Computed values

niobium titanium oxide (NbTi3O8) (#12), +1.2% biaxial strain parallel to (100) by DFT-r2SCAN (remark: doubtful: the average over energy may be far from the value at the Fermi level itself, and can even change the other way) => density of states within about 0.4 eV of the Fermi level 0.368 states/eV per atom
zinc-blende SnC (F-43m), +0.8% uniaxial strain along [110] by DFT-PBEsol => density 6.775 g/cm³, mean distance to the nearest neighbour 2.181 Å, shortest distance from C to its first shell of neighbours 2.181 Å, longest distance from C to its first shell of neighbours 2.186 Å, mean transverse strain -0.123 %
gold tin sulfide (Au2SnS3) (#44) by PET-MAD-S 1.6 (machine-learned potential) (remark: without LO-TO splitting) => highest zone-center phonon 334 cm⁻¹
rock salt ScAs by DFT-PBEsol => density 5.011 g/cm³, mean distance to the nearest neighbour 2.708 Å, lattice constant a 5.416 Å, mean distance from the Sc site to its 6 nearest neighbours 2.708 Å; vs measured: a = 5.49 Å (rock-salt)
ordered Ta0.75Nb0.25P (#47) by DFT-PBE => volume 16 Å³ per atom
naquite (FeSi), -2% [001] uniaxial strain by DFT-PBE (remark: doubtful: the gap is so narrow that the bands may be crossed or inverted) => calculated band gap 0.1 eV; vs measured: unstrained FeSi (P213): band gap 0.06 eV (electrical transport)
Al5Co2MnPtCu (#6) by PET-OMat-S (machine-learned potential) => volume 13 Å³ per atom
ordered CuIn0.5Ga0.5O2 (#164) by vdW-DF-C09 => volume 12 Å³ per atom
titanium niobium oxide (TiNbO4) (#119), -1.6% [110] uniaxial strain by DFT-r2SCAN => volume 12 Å³ per atom
ordered PbS0.5Se0.5 (#123), +2.4% biaxial (110) strain at constant perpendicular cell length by PET-OMat-S (machine-learned potential) => energy relative to the unstrained cell 12.44 meV/atom, mean in-plane stress, positive in tension 2.646 GPa
CuBiOTe (#129), -3% [001] uniaxial strain by DFT-PBE => calculated band gap 0.0 eV; vs measured: unstrained CuBiOTe (P4/nmm): band gap 0.4 eV (optical measurement)
HfSnO4 (Cmmm), at 5 GPa by PBE0@PBE => calculated band gap 5.1 eV